DFT results

Q: What does LDA give for Ba$_{3}$PtAu$_{2}$Sb$_{3}$ in R32 (fixed Ba$_{3}$PtAu$_{2}$As$_{3}$ cell)?
A: The density of states within about 0.2 eV of the Fermi energy is 0.203 states/eV per atom.

Task: estimate the PBEsol result for YAgSe$_{2}$ in P3m1.
Answer: lowest q = 0 optical phonon frequency ν$_{opt}$ (minus sign if imaginary) 63.69 cm-1, orientationally averaged electronic relative permittivity ε$_{r}$,∞ 8.642 and orientationally averaged refractive index in the long-wavelength limit 2.940

Task: estimate the PET-OMAD-S (machine-learned potential) result for MgZr$_{2}$N in C2/m (remark: doubtful).
Answer: atomic volume 17.5 Å³/atom

Task: estimate the PET-OMat-S (machine-learned potential) result for YScPt4Al2 in P-6m2 (remark: without LO-TO splitting).
Answer: highest optical phonon frequency at Γ 305 cm-1

Task: estimate the TASK result for In$_{2}$Al$_{3}$As$_{2}$Sb$_{3}$ in R3m (-4.5% (0001) biaxial strain, out-of-plane dimension fixed).
Answer: calculated bandgap energy 1.44 eV

Task: estimate the PBEsol result for CsKAuAs in Ama2.
Answer: ΔE$_{f}$ -0.47 eV per atom

Q: What does PBEsol give for BeZnS$_{2}$ in P-4m2?
A: The c$_{13}$ is 68.14 GPa, the c$_{33}$ is 133.9 GPa, the c$_{44}$ is 61.05 GPa, the Poisson's ratio (Hill) is 0.276, the polycrystalline longitudinal sound velocity is 6.578 km s⁻¹ and the isotropic aggregate V$_{S}$ is 3.662 km s⁻¹.

Experimentally, unstrained Mn3Pt (cubic L1_2, Pm-3m) has a band gap of 0 eV (metallic, no gap).
Task: estimate the PBEsol+DMFT result for Mn$_{3}$Pt in Pm-3m (+3% (110) biaxial strain, out-of-plane dimension fixed).
Answer: calculated bandgap energy 0.00 eV

Q: What does r2SCANh give for stannite CuZn2InS4 in I-42m (+2.4% uniaxial strain along [110])?
A: The calculated minimum direct band gap is 1.857 eV.

Experimentally, WN (P-6m2) has a volume of 10.23 Å³/atom (diffraction).
Task: estimate the LDA result for tungsten mononitride in Pnma.
Answer: atomic volume 9.7 Å³/atom

Q: What does BEEF-vdW give for Sr$_{2}$SeH$_{2}$ in I4/mmm?
A: The atomic volume is 21.0 Å³/atom.

Task: estimate the r2SCAN result for rock-salt ZrC in Fm-3m (+1% uniaxial strain along [111]).
Answer: lowest q = 0 optical phonon frequency ν$_{opt}$ (minus sign if imaginary) 396.0 cm-1

Task: estimate the PET-OMAD-S (machine-learned potential) result for RbNa2BN2 in I4/mmm.
Answer: lowest q = 0 optical phonon frequency ν$_{opt}$ (minus sign if imaginary) 79.65 cm-1, directionally averaged lattice thermal conductivity κ$_{L}$ at 300 K 2.374 W/(m·K), lattice thermal conductivity κ$_{⊥}$ (normal to c) at 300 K 2.690 W/(m·K), lattice contribution to the c-axis thermal conductivity at 300 K 1.743 W/(m·K) and directionally averaged lattice thermal conductivity at 300 K without isotope scattering 2.375 W/(m·K)

Task: estimate the HSE06 result for Sn6STe5 in P-3m1 (at 3 GPa).
Answer: atomic volume 28.8 Å³/atom

Task: estimate the r2SCAN+rVV10 result for K2V2Br5Cl in Amm2 (on the lattice of Rb2V2Br5Cl).
Answer: magnetization M 0.60 μ_B/atom

Q: What does r2SCAN give for Ti$_{2}$Al$_{3}$Ag$_{3}$ in Pm (remark: doubtful: the cells may differ in a second way, such as a distortion that only some of them made, so their differences needn't come from the stated change)?
A: The average distance from each atom to its closest neighbor is 2.694 Å, the Ag–neighbour distance averaged over the 12 closest atoms is 2.886 Å and the Al–neighbour distance averaged over the 12 closest atoms is 2.885 Å.